Calculated properties

When Y3ScS6 (Cm) is calculated with rVV10, the volume is 25 Å³/atom.
When GdIr2Ga2 (I4/mmm) (+2% uniaxial strain along [001]) is calculated with HSE06, the volume is 18 Å³/atom.
Experimentally, TiCo2Ga (Fm-3m) has a saturation moment per atom of 0.188 μB (L2_1). We ran HSE06 on TiCo2Ga (Fm-3m) (remark: doubtful) and found that its magnetic moment is 0.3 μB/atom.
When CaPS2Br (C2/m) is calculated with rev-vdW-DF2, the hole mass (harmonic mean over directions) is 1.959 m_e.
We ran PBEsol on CsRbNa2Ti2O6 (Amm2) (+3.6% [100] uniaxial strain) and found that its static dielectric constant is 13.
When AgCuIn2Se4 (I-4) is calculated with MACE-MPA-0 (machine-learned potential), the formation energy is -0.4 eV/atom.
When YAlN2 (P2/m) is calculated with AM05, the volume is 12 Å³/atom.
We ran PBEsol on In3P2Sb (I-4m2) and found that its volume is 28 Å³/atom.
As measured, CdSe (P63mc) has a Poisson's ratio of 0.37, a longitudinal speed of sound of 3.86 km/s (300 K) and a Debye temperature of 181 K. As measured, CdSe (hexagonal, class 6mm, P63mc) has a transverse speed of sound of 1540 m/s (piezoelectrically stiffened shear mode v4D). We ran PET-OMAD-S (machine-learned potential) on zinc-blende CdSe (F-43m) and found that its Poisson's ratio (Hill average) is 0.369, its longitudinal speed of sound in a polycrystal is 3.539 km/s, its transverse speed of sound in a polycrystal is 1.611 km/s and its elastic Debye temperature is 177.7 K.
When VPtGe (P21/m) is calculated with r2SCAN, the volume is 14 Å³/atom.
When unstrained Ba3V2O8 (hexagonal, R-3m) is measured, the density is 5.14 g/cm³ (298 K). When unstrained Ba3V2O8 (R-3m) is measured, a = 5.773, c = 21.339 Å (diffraction). We ran r2SCAN on Ba3V2O8 (R-3m) (-1.5% uniaxial strain along [1-100]) and found that its lattice constant a is 5.733 Å, its lattice constant c is 21.42 Å, its density is 5.191 g/cm³, its mean distance to the nearest neighbour is 1.929 Å, its shortest distance from Ba to its first shell of neighbours is 2.622 Å and its longest distance from Ba to its first shell of neighbours is 2.966 Å.
We ran LDA on LaOsH6 (R-3m) (remark: doubtful) and found that its volume is 9 Å³/atom.
We ran HSE06 on SrLuO4 (Cm) and found that its formation energy is -2.2 eV/atom.
When In2AlNSb2 (P3m1) (at 6 GPa) is calculated with r2SCAN-L, the density of states within about 0.2 eV of the Fermi level is 0.172 states/eV per atom.
We ran HSE06 on BaNiZnF6 (P312) and found that its lowest optical phonon at the zone centre (negative if imaginary) is 82.32 cm⁻¹.
When MgAs2O6 (P-31m) is calculated with AM05, the calculated smallest direct gap is 3.283 eV.
We ran r2SCAN on YNi3Cu2 (P6/mmm) (+0.75% biaxial strain in the (0001) plane) (remark: without LO-TO splitting) and found that its highest zone-center phonon is 312 cm-1.
In the lab, V2AlC (P63/mmc) shows a band gap of 0 eV (MAX phase, a metal, no gap). We ran HSE06 on V2AlC MAX phase and found that its calculated band gap is 0.0 eV.
As measured, unstrained ZrN (NaCl type, Fm-3m) has a band gap of 0 eV (a metal, no gap). We ran HSE06 on rock-salt ZrN (Fm-3m) (-1.5% [111] uniaxial strain) and found that its calculated band gap is 0.0 eV.
When CaMg2P2 (P-3m1) (uniaxial ε_[0001] = -3.6%, ε_⊥ = 0) is calculated with GLLB-SC, the calculated band gap is 2.5 eV.
When BaSr3Zn2 (P4mm) is calculated with PBEsol, the resistivity at 300 K is 36 μΩ cm.
When BaSr3O4 (Pm-3m) is calculated with HSE06+BSE, the refractive index at 589 nm with excitons is 2.013.
We ran HSE06 on Sc3GeSe2 (Immm) (uniaxial ε_[100] = +3%, ε_⊥ = 0) and found that its lowest optical phonon at the zone centre (negative if imaginary) is 108.5 cm⁻¹.
When γ-Ge3N4 (Fd-3m) (+2% [001] uniaxial strain) is calculated with PBEsol, the energy relative to the unstrained cell is 3.433 meV/atom and the uniaxial stress, positive in tension is 5.526 GPa.
We ran BEEF-vdW on MgLaPtAu (R3m) and found that its formation energy is -0.9 eV/atom.
We ran DD-r2SCANH on Cd2HgTe3 (Cmc21) and found that its calculated band gap is 1.2 eV.
As measured, Na3Sb (hexagonal, Na3As type, P63/mmc) has a band gap of 1.1 eV (n-type). When cubic Na3Sb (biaxially strained by +0.75% in the (001) plane) is calculated with N12-SX, the calculated band gap is 0.9 eV.
When Ag3TiF7 (R3m) is calculated with PET-MAD-S 1.6 (machine-learned potential), the shear modulus (Hill average) is 18.24 GPa, the Young's modulus (Hill average) is 50.10 GPa, the elastic constant C11 is 88.39 GPa, the elastic constant C12 is 47.97 GPa, the elastic constant C13 is 55.24 GPa and the elastic constant C33 is 104.3 GPa.
We ran r2SCAN+rVV10 on InGeCrF6 (P3) (-0.75% [11-20] uniaxial strain) and found that its largest spin moment on one atom is 2.513 μB.
We ran HSE12s+SOC on Pb4SnS3Se2 (Imm2) (-3% biaxial (100) strain at constant perpendicular cell length) and found that its calculated band gap is 0.2 eV.
We ran r2SCAN on MgSnSeO6 (P312) and found that its lowest optical phonon at the zone centre (negative if imaginary) is 121.7 cm⁻¹, its mean electronic relative permittivity is 3.598, its long-wavelength refractive index (mean over directions) is 1.897 and its birefringence (extraordinary less ordinary index) is -0.197.
When W5Mo (P4/mmm) (on the lattice of Nb5Mo) is calculated with PBEsol (remark: without LO-TO splitting), the highest zone-center phonon is 203 cm-1.